Compound & Symmetry & Case & measured & Theory & Atomic volume [Å³/atom] \\
\hline
brownmillerite Sr2In2O5 & Ima2, #46 & +0.8% uniaxial strain along [100] & unstrained Sr2In2O5 (Ima2): volume 15.46 Å³/atom (diffraction) & PET-MAD-S 1.6 (machine-learned potential) & 15.6 \\